DFT-r2SCAN gives InN3ScY [Imm2, no. 44] an electron effective mass m* of 0.42 m₀.

MACE-MPA-0 (machine-learned potential) predicts that Hf2NbO8W [Immm, no. 71] has a bulk modulus of 182 GPa.

DFT (LDA) gives a sheet of GaS (+1.2% biaxial strain in its plane) (remark: without LO-TO splitting) a highest phonon wavenumber at q = 0 (without LO–TO splitting) of 368 1/cm.

DFT-r2SCAN predicts that spinel cadmium chromium sulfide [Fd-3m, no. 227] has a minimum optical phonon frequency ω_min at the Γ point (imaginary modes negative) of 96.74 1/cm.

SevenNet-l3i5 (machine-learned potential) gives ordered W0.5Mo0.5O3 [Pmm2, no. 25] (uniaxial strain ∥ [001]: +0.75%) an atomic volume of 15 Å³ per atom.

DFT-PBE predicts that double perovskite Ba2MgWO6 [Fm-3m] (+1.6% biaxial strain in the (001) plane) has a theoretical smallest direct gap of 2.970 eV.

DFT-PBEsol predicts that BiScO3 [P3m1] has a hole effective mass m_h* harmonically averaged over directions of 0.426 m₀.

Experimentally, HfN (Fm-3m) has a shear modulus of 202 GPa (cubic), a Young's modulus of 464 GPa (NaCl type), a C11 of 679 GPa (295 K, neutron scattering) and a C12 of 119 GPa (rock salt). DFT (LDA) predicts that rock-salt HfN [Fm-3m] has an electronic density of states near the Fermi level (within about 0.2 eV) of 0.286 states/eV per atom, a mean carrier speed at the Fermi energy of 11.55 10⁵ m/s, a Hill-averaged shear modulus G_H of 173.4 GPa, an E_VRH of 436.9 GPa, a second-order elastic constant C11 of 670.3 GPa and a second-order elastic constant C12 of 119.0 GPa.

DFT-PBE predicts that Al2BaO6Zr [R32, no. 155] (under an applied pressure of 4.5 GPa) has a hole effective mass m_h* harmonically averaged over directions of 1.043 m₀.

DFT-PBE gives Si4TaTi3 [Pmmm, no. 47] (biaxial ε_∥ = -0.5%, (100) plane) an electronic density of states near the Fermi level (within about 0.2 eV) of 0.611 states/eV per atom, an E(ε) − E(0) of 0.572 meV/atom and a mean biaxial stress (tension positive) of -1.067 GPa.

DFT-PBEsol predicts that CNNbTa [R-3m, no. 166] (R-3m atomic arrangement with 12% mixed pairs) has a heat of formation of -0.9 eV per atom.

PET-OMAD-S (machine-learned potential) gives AsBGaSb [R3m, no. 160] (remark: without LO-TO splitting) a highest phonon wavenumber at q = 0 (without LO–TO splitting) of 598 1/cm.